Simulation summary

* L12 FePt3 in Pm-3m: DFT (r2SCAN) volume 14.7 Å³/atom; vs experimental value: volume = 14.42 Å³/atom (diffraction)
* MgSc4N3F in P3m1, trigonal: DFT (r2SCAN) volume 13.7 Å³/atom
* BaLaNd3Au4 in Pmmn, orthorhombic: DFT (r2SCAN) volume 30.5 Å³/atom
* BaGd12Cu3O23F in P1, triclinic: hybrid DFT (HSE06) volume 14.1 Å³/atom